{"formula": "InGa2Al2As5", "sg": "Cm", "case": "(010) surface, 4.1 Å film", "xc": "HSE06@PBE", "theoretical energy band gap [eV]": 2.40}
{"formula": "TaW2Mo2N5", "sg": "P-6m2", "xc": "PET-OMat-S (machine-learned potential)", "elastic stiffness coefficient c44 [GPa]": 94.88}
{"formula": "MnFe2Al", "sg": "I4/mmm", "case": "Cr substituting for Mn, 1 in 8", "xc": "DFT (PBEsol)", "substitutional energy [eV]": 0.05}
{"formula": "FeCo2Ni", "sg": "P3m1", "case": "neutral Co vacancy (next to 9 Co and 3 Fe), 36-atom cell", "xc": "DFT (r2SCAN)", "average nearest-neighbor outward relaxation at the defect site [Å]": -0.027, "displacement d_max of the most displaced host atom [Å]": 0.053}
{"formula": "monoclinic Mg4S3Te", "sg": "#6", "xc": "DFT (PBEsol)", "VRH shear modulus G [GPa]": 15.42, "isotropic Young's modulus in the Voigt–Reuss–Hill (VRH) scheme [GPa]": 41.93, "highest phonon frequency at q = 0 for the cell used in the calculation [cm⁻¹]": 367.3, "Voigt-Reuss-Hill Poisson ratio ν_VRH": 0.359, "speed of sound (longitudinal, polycrystalline) [km s⁻¹]": 5.116, "isotropic aggregate VS [km s⁻¹]": 2.397}
{"formula": "AlN", "case": "(110) film, about 9 Å thick", "xc": "DFT (r2SCAN)", "ionisation energy [eV]": 4.71}
{"formula": "orthorhombic ZrHfO4", "sg": "#59", "case": "(100) surface plane, 5.3 Å film", "xc": "DFT (LDA)", "CBM depth below vacuum [eV]": 2.42}
{"formula": "orthorhombic TiGe2", "sg": "#71", "xc": "DFT (PBEsol)", "V/N [Å3/atom]": 15.7, "observed": "TiGe2 (Fddd): volume = 15.97 Å³/atom (diffraction)"}
{"formula": "trigonal Zn2CaAs2", "sg": "#164", "case": "(11-20) surface plane, 8.4 Å film", "xc": "DFT (PBE)", "ionisation energy [eV]": 4.18}
{"formula": "rhombohedral HfTiCN", "sg": "#160", "case": "(11-20) surface plane, 4.7 Å film", "xc": "DFT (PBEsol)", "E_vac − EF [eV]": 3.59}
{"formula": "monoclinic Pd2Pt2GeSi3", "sg": "#6", "case": "Au substituting for Pt (Au_{Pt}) (next to 3 Ge, 4 Pd and 3 Si), 25% Au", "xc": "DFT (r2SCAN)", "average DOS within approximately ±0.4 eV of the Fermi level [states/eV per atom]": 0.287}
{"formula": "rhombohedral AlScGaInO6", "sg": "#146", "xc": "DFT (PBE)", "calculated density [g/cm³]": 5.416, "mean nearest-neighbour distance [Å]": 1.966, "unit-cell parameter a [Å]": 5.219, "cell length c [Å]": 13.74, "mean bond length at the Al site for 6-fold coordination [Å]": 1.961, "mean bond length at the Sc site for 6-fold coordination [Å]": 2.143}
{"formula": "marcasite-type NiSb2", "case": "(010) surface plane, 12.6 Å film", "xc": "DFT (LDA)", "E_vac − EF [eV]": 4.72}
{"formula": "Pt2GeSi", "sg": "Pmma", "case": "(100) surface, 7.3 Å film", "xc": "DFT (PBEsol)", "E_vac − EF [eV]": 5.01}
{"formula": "orthorhombic NaSi2N3", "sg": "#36", "case": "Cd substituting for Na (Cd_{Na}), 16.7% Cd", "xc": "DFT (r2SCAN)", "total magnetic moment per cell [μB]": 0.999, "largest atomic spin magnetic moment [μB]": 0.318}
{"formula": "tetragonal In4As2PSb", "sg": "#82", "xc": "DFT (PBEsol)", "V/N [Å3/atom]": 29.0}
{"formula": "orthorhombic In2Si25C27", "sg": "#44", "case": "close pair", "xc": "DFT (PBEsol)", "pairwise interaction energy ΔE_int (positive = repulsive) [eV]": -0.336}
{"formula": "cementite-type Pd3P", "case": "(010) surface plane, 3.7 Å film", "xc": "DFT (r2SCAN)", "E_vac − EF [eV]": 4.55}
{"formula": "Mo3ReS4Se4", "sg": "Pm", "xc": "DFT (LDA)", "average DOS within approximately ±0.4 eV of the Fermi level [states/eV per atom]": 0.241}
{"formula": "hexagonal TiAs", "sg": "#194", "xc": "SevenNet-0 (machine-learned potential)", "E_form [eV atom⁻¹]": -0.95}
{"formula": "trigonal VMoSSe3", "sg": "#156", "case": "P substituting for Se (P_{Se}) (site 1 of 3), under -1% of biaxial strain in the (0001) plane, 8.33% P", "xc": "PBE+D3(BJ)", "unit-cell parameter a [Å]": 3.216, "cell length c [Å]": 12.21, "doped-site bond distance d_avg, averaged over the 3 nearest neighbours [Å]": 2.403, "atomic volume change ΔΩ/Ω0 [%]": -1.296}
{"formula": "hexagonal Nb2TaCN2", "sg": "#187", "case": "Mo substituting for Nb (Mo_{Nb}), 1 in 8", "xc": "DFT (PBEsol)", "unit-cell parameter a [Å]": 2.952, "cell length c [Å]": 8.555, "doped-site bond distance d_avg, averaged over the 6 nearest neighbours [Å]": 2.213, "atomic volume change ΔΩ/Ω0 [%]": -0.775}
{"formula": "hexagonal NiMnGe", "sg": "#194", "case": "Al substituting for Ge (Al_{Ge}), under -2% of biaxial strain in the (0001) plane (on the ordered crystal's own axes), 16.7% Al", "xc": "DFT (PBE)", "average DOS within approximately ±0.4 eV of the Fermi level [states/eV per atom]": 0.668, "spin polarization near the Fermi level [%]": -20.27, "total magnetic moment per cell [μB]": 16.69, "largest atomic spin magnetic moment [μB]": 2.733}
{"formula": "tetragonal Ti2CN", "sg": "#123", "case": "W substituting for Ti (W_{Ti}) (next to 4 C and 2 N), 1 in 16", "xc": "DFT (PBE)", "average DOS within approximately ±0.4 eV of the Fermi level [states/eV per atom]": 0.338}
{"formula": "monoclinic W2ZnCdO8", "sg": "#3", "xc": "DFT (PBE)", "VRH shear modulus G [GPa]": 22.67, "isotropic Young's modulus in the Voigt–Reuss–Hill (VRH) scheme [GPa]": 63.42}
{"formula": "face-centered cubic Pd", "case": "(110) surface plane, 8.2 Å film", "xc": "LDA (VWN)", "remark": "doubtful: the average over energy may be far from the value at the Fermi level itself, and can even change the other way", "average DOS within approximately ±0.2 eV of the Fermi level [states/eV per atom]": 2.319}
{"formula": "NiAs-type MnSb", "sg": "P63/mmc", "case": "(10-10) surface, 3.5 Å film", "xc": "DFT (PBE)", "E_vac − EF [eV]": 4.48}
{"formula": "α-Si3N4", "xc": "HSE06@PBE", "theoretical largest Eg near the Fermi energy [eV]": 6.099, "theoretical electronic gap between occupied and empty levels [eV]": 6.099, "observed": "optical gap = 5.6 eV (powder, diffuse reflectance edge)"}
{"formula": "fluorite-type PtSn2", "sg": "Fm-3m", "case": "(111) surface, 7.4 Å film", "xc": "DFT (PBE)", "remark": "doubtful: it includes the strain energy of another functional's geometry", "surface energy σ [J/m2]": 0.44}
{"formula": "2H-SiC", "sg": "P63mc", "xc": "hybrid DFT (HSE06)", "theoretical energy band gap [eV]": 3.18, "observed": "band gap = 3.3 eV (2H, indirect)"}
{"formula": "t-NbLaO4", "case": "(001) surface plane, 11.5 Å film", "xc": "DFT (PBEsol)", "CBM depth below vacuum [eV]": 3.02}
{"formula": "hexagonal Ge3Si3N8", "sg": "#174", "case": "neutral Si vacancy defect (Vac_{Si}), 28-atom cell, from the pure elements", "xc": "revTPSS", "remark": "doubtful: it includes the strain energy of another functional's geometry", "formation energy E_f [eV]": 11.79}